Compound & Space group & Case & Method & Remark & Result & observed \\
\hline
ZnHgTe2 & P3m1 & +1.5% biaxial strain in the (11-20) plane & r2SCAN & doubtful: the gap is so narrow that the bands may be crossed or inverted & theoretical VBM–CBM gap 0.13 eV & - \\
RbK2AgO2 & I4/mmm & - & v2-sregTM & - & direction-averaged hole mass m$_h$ (harmonic mean) 2.270 mₑ & - \\
CaCdC2N4 & R-3m & 1 + 1 superlattice & LDA & doubtful: it includes the strain energy of another functional's geometry & formation energy from the elements -0.57 eV/atom & - \\
Zn$_2$GeSiAs$_4$ & I$\bar{4}$ & - & r2SCAN & - & lowest zone-center optical phonon frequency (negative if imaginary) 77.94 cm-1; average lattice thermal conductivity at 300 K 19.29 W/m·K; lattice contribution to the thermal conductivity normal to the c axis at 300 K 19.40 W/m·K; lattice thermal conductivity κ$_L$ along c at 300 K 19.07 W/m·K; κ$_l$,avg (300 K, no isotope scattering) 19.98 W/m·K & - \\
PdCu & R-3m & - & MS-B86bl & - & atomic volume 13.1 Å³ per atom & PdCu (Pm-3m): volume = 13.34 Å³/atom (diffraction) \\
MgLa$_2$SiO$_6$ & R$\bar{3}$ & - & SevenNet-l3i5 (machine-learned potential) & without LO-TO splitting & top zone-centre optical mode 737 cm-1 & - \\
BeCd$_2$STe$_2$ & P6$_3$mc & - & r²SCAN0 & - & theoretical E$_g$ (direct) 2.094 eV & - \\
TiWS$_2$Te$_2$ & P$\bar{6}$m2 & +2% [11$\bar{2}$0] uniaxial strain & rVV10 & - & largest single-site spin moment (m$_{max}$) 0.203 Bohr magnetons; total energy per atom referenced to zero strain 3.197 meV atom⁻¹; uniaxial stress σ (positive in tension) 2.168 GPa & - \\
Y$_2$OSeF$_2$ & R$\bar{3}$m & - & HSE06 & without LO-TO splitting & top zone-centre optical mode 560 cm-1 & - \\
NbNi2Si3 & P-4m2 & - & SevenNet-l3i5 (machine-learned potential) & - & elastic stiffness constant C$_{44}$ 30.50 GPa; Hill-averaged Poisson ratio 0.396; polycrystalline longitudinal sound velocity 6.066 km/s; polycrystalline transverse sound velocity 2.521 km/s; Debye characteristic temperature from elastic data 350.7 K & - \\
CuBC$_4$N$_4$ & P$\bar{4}$3m & -1.2% isotropic strain within the (111) plane & N12 & - & total (electronic + ionic) dielectric constant 3.1 & - \\
ordered HgSe$_{0.5}$Te$_{0.5}$ & Pmmn & fixed Sn$_2$SeTe cell & PBEsol & doubtful & electronic DOS in a window of about ±0.2 eV centered on the Fermi energy 0.621 states/eV per atom & - \\
Ag$_2$ZnSn & Cmmm & - & BEEF-vdW & - & bulk elastic modulus 56 GPa & - \\
ScInAl$_2$N$_4$ & P$\bar{4}$m2 & +0.8% isotropic strain within the (001) plane & SCAN & - & theoretical E$_g$ (direct) 2.477 eV & - \\
Pd2InAl & P4/mmm & - & r2SCAN & - & atomic volume 15.8 Å³ per atom & - \\
La$_3$Au$_3$Bi$_2$SbH$_3$ & R3 & - & rMS-RPBEl & - & atomic volume 21.5 Å³ per atom & - \\
WNi4 & I4/m & - & HSE06 & - & formation energy from the elements 0.06 eV/atom & - \\
Al$_3$As$_2$Bi & P3m1 & fixed Al$_3$As$_2$Sb cell & r²SCAN0 & - & theoretical VBM–CBM gap 1.56 eV & - \\
Zr$_2$InN MAX phase & - & -0.75% [0001] uniaxial strain & r2SCAN & - & electronic DOS in a window of about ±0.2 eV centered on the Fermi energy 0.405 states/eV per atom; total energy per atom referenced to zero strain 0.520 meV atom⁻¹; uniaxial stress σ (positive in tension) -1.331 GPa & - \\
Ca$_8$N$_2$P$_2$TeSe & Amm2 & - & PBEsol & - & direction-averaged hole mass m$_h$ (harmonic mean) 0.312 mₑ; highest Gamma-point phonon wavenumber of the calculated cell 511.8 cm-1 & - \\
CuInPd & P2$_1$/m & - & optB86b-vdW & - & theoretical VBM–CBM gap 0.00 eV & - \\
Ca$_2$HfS$_4$ & I4/mmm & - & LDA & - & atomic volume 23.1 Å³ per atom & - \\
HfRu$_2$Ga & P4/mmm & - & PET-OMat-S (machine-learned potential) & - & G$_{Hill}$ 90.32 GPa; aggregate Young's modulus Y (VRH) 234.7 GPa; elastic stiffness constant C$_{11}$ 296.4 GPa; elastic stiffness constant C$_{12}$ 146.8 GPa; elastic stiffness constant C$_{13}$ 134.4 GPa; elastic stiffness constant C$_{33}$ 331.6 GPa & - \\
WAl$_2$ & Cmcm & under 1.5 GPa pressure & r²SCAN+rVV10+SOC & - & electronic DOS in a window of about ±0.2 eV centered on the Fermi energy 0.244 states/eV per atom & - \\
ordered Ta$_{0.5}$Nb$_{0.5}$Pt$_4$ & P4/m & - & PET-OMAD-S (machine-learned potential) & - & bulk elastic modulus 261 GPa & - \\
CuO & P4$_2$/mmc & +3% isotropic strain within the (100) plane & PBEsol & without LO-TO splitting & top zone-centre optical mode 487 cm-1 & unstrained CuO (monoclinic (tenorite), C2/c): highest zone-centre phonon = 625 cm⁻¹ (powder, 300 K, Raman spectroscopy) \\
CaZnSe2 & R-3m & - & LDA & - & formation energy from the elements -1.19 eV/atom & - \\
ZrMoSe$_4$ & P$\bar{6}$m2 & - & LDA & - & elastic stiffness constant C$_{44}$ 7.87 GPa; Hill-averaged Poisson ratio 0.314 & - \\
HfTiN$_2$Br$_2$ & P2/m & - & rVV10 & - & formation energy from the elements -1.66 eV/atom & - \\
Zr3Ti3Ge2As & P-62m & -1% biaxial strain in the (0001) plane & HSE06 & - & theoretical VBM–CBM gap 0.00 eV & - \\
InSeO3F & #11 & - & PBEsol & without LO-TO splitting & top zone-centre optical mode 832 cm-1 & - \\
MnFe$_2$Hf$_3$Sb$_6$ & P$\bar{3}$1m & - & HSE06 & - & formation energy from the elements -0.02 eV/atom & - \\